DFT results

Task: estimate the DFT (PBE) result for a H-on-O substitution in corundum (aluminum oxide) (site fraction 1/24).
Answer: calculated largest Eg near the Fermi energy 5.187 eV and calculated gap between the highest occupied and lowest unoccupied levels 0.716 eV
In experiments on undoped Al2O3 (α, R-3c), the band gap is 8.8 eV (direct).

Task: estimate the DFT (r2SCAN) result for a neutral vacant In site (site 3 of 3) in rhombohedral In3AlO6 (R3) (simulation box of 40 atoms).
Answer: calculated largest Eg near the Fermi energy 2.028 eV and calculated gap between the highest occupied and lowest unoccupied levels 0.050 eV

Q: What does HSE06@PBE give for rhombohedral Pb2SSe (R-3m)?
A: The calculated largest Eg near the Fermi energy is 0.604 eV and the calculated gap between the highest occupied and lowest unoccupied levels is 0.604 eV.
Experimentally, PbS0.5Se0.5 (alloy, Fm-3m) has a band gap of 0.33 eV (300 K).

Task: estimate the DFT (PBEsol) result for monoclinic Ta3NbN4O4 (Cm).
Answer: calculated largest Eg near the Fermi energy 1.970 eV and calculated gap between the highest occupied and lowest unoccupied levels 1.970 eV